First-principles data

Calculations on La2FeAlO6 (#148) with SevenNet-l3i5 (machine-learned potential) yield a mean atomic volume of 11.8 A^3/atom.

With PET-OMAD-S (machine-learned potential), we obtain for MgCu2SnSe4 (#12) (remark: doubtful: it relaxed to a cell whose proportions differ from the given one's by over 8%) a mean atomic volume of 19.1 A^3/atom.

With DFT (PBEsol), we obtain for TiWO5 (Amm2) (+1.2% biaxial strain in the (001) plane) a mean atomic volume of 13.2 A^3/atom.

With PET-OMat-S (machine-learned potential), we obtain for WMoO5 (#12) (ordered, space group C2/m, 71% unlike pairs) a mean atomic volume of 14.2 A^3/atom.

Calculations on MoGeSi (I4mm) (+0.8% biaxial strain in the (001) plane) with PET-OMat-S (machine-learned potential) yield a mean atomic volume of 14.6 A^3/atom.

With DFT (PBEsol), we obtain for HfTi2VO8 (#8) a mean atomic volume of 12.3 A^3/atom.

With non-SCC DFTB (tight binding), we obtain for α-quartz SiO2 (P3221) (-1% biaxial strain in the (0001) plane) a mean atomic volume of 12.1 A^3/atom. In experiments on unstrained SiO2 (P3121), the volume is 12.58 Å³/atom (diffraction).

With r2SCAN+D3(BJ), we obtain for wurtzite ZnSe (P63mc) a mean atomic volume of 22.2 A^3/atom. Experimentally, it has a volume of 22.39 Å³/atom (diffraction).

Calculations on Ti8CN3 (#10) (+4.5% [010] uniaxial strain) with r2SCAN meta-GGA yield a mean atomic volume of 12.8 A^3/atom.

With r2SCAN meta-GGA, we obtain for CuAu-ordered Ga2PAs (P-4m2) (-3% biaxial strain in the (001) plane) a mean atomic volume of 20.9 A^3/atom.

Calculations on YPbPI2 (#187) (external pressure of 6 GPa) with PET-OMAD-S+D3(BJ) (machine-learned potential) yield a mean atomic volume of 31.1 A^3/atom.

With DFT (PBE), we obtain for TiHfSi (#194) a mean atomic volume of 16.8 A^3/atom.

Calculations on PdNi3Si2 (P-3m1) with SevenNet-0 (machine-learned potential) yield a mean atomic volume of 11.8 A^3/atom.

Calculations on LaYAl2O6 (#155) (-1.2% equibiaxial strain in (0001)) with PET-OMat-S (machine-learned potential) yield a mean atomic volume of 10.6 A^3/atom.

With DFT (PBEsol), we obtain for Ta4NbC5 (#12) a mean atomic volume of 11.0 A^3/atom.

With MACE-MPA-0 (machine-learned potential), we obtain for W3GeSi5 (Fmm2) (-1% uniaxial strain along [001]) a mean atomic volume of 13.7 A^3/atom.

With PET-OMat-S (machine-learned potential), we obtain for SrPt2BiP (I4mm) a mean atomic volume of 22.7 A^3/atom.

With DFT (PBE), we obtain for In3I2Br (#187) a mean atomic volume of 41.5 A^3/atom.

With PBE+D3(BJ), we obtain for NbSnS4 (P2/m) (-1.5% uniaxial strain along [010]) a mean atomic volume of 20.8 A^3/atom.

With DFT (PBEsol), we obtain for Ta3SbO10 (#99) a mean atomic volume of 18.7 A^3/atom.

Calculations on ZrTiGe2 (#166) with PET-OMAD-S (machine-learned potential) yield a mean atomic volume of 18.2 A^3/atom.

Calculations on GaAl3N4 (#6) with DFT (PBEsol) yield a mean atomic volume of 10.7 A^3/atom.

With WC, we obtain for Sn2WSiO8 (#160) (external pressure of 1 GPa) a mean atomic volume of 26.8 A^3/atom.

With SevenNet-l3i5+D3(BJ) (machine-learned potential), we obtain for arsenolite (diarsenic trioxide) (#227) a mean atomic volume of 16.8 A^3/atom. As measured, it has a volume of 16.98 Å³/atom (diffraction).